Simulation summary

| compound | space group | case | method | remark | result | measured |
|---|---|---|---|---|---|---|
| Li5RuO4 | No. 12 | - | SCAN+rVV10 | doubtful: it includes the strain energy of another functional's geometry | energy of formation -1.9 eV/atom | - |
| Ag2GeS2Te | No. 44 | (0 1 0)-oriented surface, film 11.9 angstroms in thickness | HSE | - | mean distance to the nearest neighbour 2.370 Å; distance between the film's outermost nuclei 9.939 Å; shortest distance between two atoms 2.173 Å | - |
| α-calcium difluoride | - | Te on the Ca site, site fraction 1/8 | GGA-PBEsol | - | net spin moment of the cell 2 μB; largest spin moment on one atom 0.622 μB | - |
| Gd5Se2O10Br3 | No. 12 | Sb on the Se site, site fraction 1/4 | GGA-PBEsol | doubtful | substitution energy -0.2 eV | - |
| BeZnTe2 | P3m1 | neutral Zn-on-Te antisite (next to 1 Be and 3 Zn), 36-atom cell | HSE | - | mean outward shift of the defect site's first shell of neighbours -0.138 Å; largest shift of a host atom 0.418 Å | - |
| ordered Cd0.2Zn0.8Se0.8Te0.2 | No. 160 | - | GGA-PBEsol | - | bulk modulus 57 GPa | - |
| SrZnO2 | P3121 | (10-10) surface, 16.3 Å film | MS1 | - | electron affinity 1.9 eV | - |
| Y2ScTe2 | No. 127 | Ti on the Y site, site fraction 1/12 | r²SCAN | - | lattice constant a 8.073 Å; lattice constant c 4.008 Å; mean distance from the doped site to its 6 nearest neighbours 3.011 Å; change in volume per atom -1.737 % | - |
| Ag7Al | No. 139 | (1 0 0)-oriented surface, film 8.1 angstroms in thickness | EAM (force field) | - | surface energy 1.0 J/m2 | - |
| BaRuPF | No. 129 | (1 0 0)-oriented surface, film 10.2 angstroms in thickness | GGA-PBEsol | - | surface energy 1.2 J/m2 | - |
| V5Al2 | No. 12 | - | HSE | - | density of states within about 0.2 eV of the Fermi level 0.617 states/eV per atom | - |
| ordered In0.8Ga0.2P | No. 82 | - | GGA-PBEsol | - | calculated band gap 0.8 eV | In0.8Ga0.2P (alloy, F-43m): band gap 1.54 eV (single crystal, 300 K, direct, absorption) |
| Cs3AuGe4 | No. 59 | (0 0 1)-oriented surface, film 12.2 angstroms in thickness | HSE | - | ionization energy 3.0 eV | - |
| YPtAg2 | I4/mmm | (100) surface, 4.0 Å film | GGA-PBEsol | - | density of states within about 0.2 eV of the Fermi level 0.673 states/eV per atom | - |
| RbAuCl4 | C2/c | - | TM | - | calculated widest gap near the Fermi level 2.221 eV; calculated gap between filled and empty levels 2.221 eV | optical gap 2.37 eV (layered ABX4 type, monoclinic, powder absorption spectroscopy) |
| Hf2TaS3Te3 | No. 8 | atomically thin sheet, 2-layer slab | HSE03 | - | calculated band gap 0.0 eV | - |